First-principles data

CoNb4RuTa4 (space group #65) | r2SCAN+rVV10 | cell volume per atom 17 Å³/atom
AlVO4 (space group C2/m) | PBEsol (remark: doubtful) | conduction-band effective mass 3.44 m_0
CaSe4Zn3 (space group #6) | r2SCAN | calculated direct band gap 1.821 eV
ZnO2 (space group Pa-3) | HSE06 | calculated energy gap 4.4 eV; vs experiment: ZnO2 (Pa-3): band gap = 4.5 eV (nanostructure, optical measurement)
GeMgPdPt (space group #47) | mBEEF | electronic density of states near the Fermi level (within about 0.2 eV) 0.432 states/eV per atom | mean Fermi velocity ⟨vF⟩ 6.486 10⁵ m/s
Ag5Sr (space group #216), at p = 0.5 GPa | HISS (remark: without LO-TO splitting) | highest-frequency Γ mode without LO–TO splitting 206 cm^-1
perovskite FeO3Sr, +4.5% strain along [001], no Poisson relaxation | LDA+U | net magnetic moment μ 0.8 μ_B/atom; vs experiment: unstrained FeO3Sr (Pm-3m): saturation moment per atom = 0.7 μB (in a saturating field, 4 K, pulsed-field magnetization along [111])
CaSe2Zn (space group #166) | HSE06 | compression modulus 63 GPa
BeTe3Zn2 (space group #156), at p = 1 GPa | PBEsol+U+D3(BJ)-ATM | calculated energy gap 1.9 eV
BrCs3F2 (space group #164) | r2SCAN | cell volume per atom 33 Å³/atom
Cu2SrZn2Zr (space group #164) | PBEsol | electrical resistivity at 300 K 31 uOhm cm
ordered HgS0.25Se0.25Te0.5 (space group #156) | PBEsol | stiffness matrix element C44 11.41 GPa | ν_VRH 0.369 | aggregate compressional wave velocity VP 2.846 km/s | shear sound speed (polycrystalline) 1.296 km/s | elastic Debye temperature θD 138.9 K
ordered In1.5Ga0.5NAs (space group #8), +1% isotropic strain within the (010) plane | PET-MAD-S 1.6+D3(BJ) (machine-learned potential) | strain-induced change in total energy 2.187 meV atom⁻¹ | mean in-plane normal stress in the tension-positive convention 1.738 GPa
ordered Ge0.5Si1.5C3 (space group #8), at p = 5 GPa | LDA | cell volume per atom 9 Å³/atom
GaHf2N (space group #194) | SCAN+rVV10 | electronic density of states near the Fermi level (within about 0.2 eV) 0.281 states/eV per atom
AuInSe4 (space group C2/m) | HSE06 (remark: doubtful: it relaxed to a cell whose proportions differ from the given one's by over 8%) | elastic Debye temperature θD 163.2 K